r2SCAN gives monoclinic Ti2SrO5 [C2] an energy separation between the two highest valence bands of 0.42 eV.

r2SCAN predicts that BaPtZn2Sn [I4mm] has a ⟨q_Bader⟩(Ba) of 1.29 e, a ⟨q_Bader⟩(Pt) of -1.23 e, a ⟨q_Bader⟩(Zn) of 0.16 e and a ⟨q_Bader⟩(Sn) of -0.37 e.

In the lab, Y2SiO5 (C2/c) shows an electronic permittivity of 3.11 (least principal value, infrared generalized ellipsometry). In the lab, Y2SiO5 (phase not stated) shows a refractive index of 1.8 (single crystal, at 420 nm). r2SCAN shifted to the HSE06 gap gives X1-Y2SiO5 a n(0) of 1.82, an electronic dielectric constant of 3.31, a refractive index n (λ = 589 nm) of 1.84, a birefringence in the long-wavelength limit of 0.022, a birefringence (λ = 589 nm) of 0.024 and a V-number of 57.

r2SCAN gives monoclinic RhNi6Co2 [C2/m] a bulk modulus B_0 of 221 GPa.